First-principles data

Q: What does r²SCAN give for Sc16EuBa15O40 (Pm)?
A: The calculated VBM–CBM gap is 0.18 eV.

Q: What does r²SCAN give for Li2ZrTeO6 (R3)?
A: The cell volume per atom is 10.7 Å^3/atom.
When Li2ZrTeO6 (R3) is measured, the volume is 10.70 Å³/atom (diffraction).